MACE-MPA-0 (machine-learned potential) run on SrLiCuO2 (space group P-4m2), 2 + 2 superlattice finished: mean atomic volume = 14.7 A^3/atom
LDA run on Ti4Mn3Rh (space group P4/mmm) (remark: doubtful: it includes the strain energy of another functional's geometry) finished: formation energy = -0.45 eV atom⁻¹
r2SCAN run on GaAlPd2 (space group P4/mmm), 3 + 3 superlattice finished: average DOS within approximately ±0.4 eV of the Fermi level = 0.327 states/eV per atom, G_Hill = 41.46 GPa, modulus of elasticity (Hill average) = 114.6 GPa, Hill-averaged Poisson ratio = 0.382, isotropic aggregate V_P = 4.930 km s⁻¹, transverse elastic wave velocity in the polycrystal = 2.154 km s⁻¹
HSE06 run on Ti6AgAu (space group Pm-3), 1 + 1 superlattice finished: average DOS within approximately ±0.4 eV of the Fermi level = 0.671 states/eV per atom
r2SCAN run on Ni2YGe2 (space group P4/nmm) finished: length of lattice vector a = 4.053 Å, lattice parameter c = 9.590 Å, mass density = 7.413 g/cm3, average distance from each atom to its closest neighbor = 2.502 Å, average bond length from Ge to its 4 closest atoms = 2.364 Å
PET-OMAD-S (machine-learned potential) run on Ag2PdCdY4 (space group P4/nmm), 2 + 2 superlattice finished: formation energy = -0.48 eV atom⁻¹
r2SCAN run on CdPbSTe (space group R3m) finished: mass density = 6.057 g/cm3, average distance from each atom to its closest neighbor = 2.712 Å, length of lattice vector a = 4.860 Å, lattice parameter c = 19.27 Å, average bond length from Pb to its 4 closest atoms = 2.870 Å
r2SCAN run on LiNaB2C2 (space group P-6m2), 4 + 4 superlattice finished: mass density = 2.461 g/cm3, average distance from each atom to its closest neighbor = 1.899 Å, length of lattice vector a = 2.774 Å, lattice parameter c = 30.60 Å, average bond length from Li to its 12 closest atoms = 2.371 Å, average bond length from Na to its 12 closest atoms = 2.624 Å
r2SCAN run on Ni3Ir3Zr2 (space group Pmmm) finished: average DOS within approximately ±0.4 eV of the Fermi level = 0.760 states/eV per atom
HSE06 run on CdMgRbCsSb2 (space group Pm), 2 + 2 superlattice finished: Debye temperature from elastic wave velocities = 159.7 K
HSE06 run on wolframite-type VInO4 finished: mean atomic volume = 10.9 A^3/atom; vs measured: VInO4 (Cmcm): volume = 13.53 Å³/atom (diffraction)
r2SCAN+D3(BJ) run on ScCdMgN (space group P2/m), 3 + 3 superlattice finished: calculated energy band gap = 0.00 eV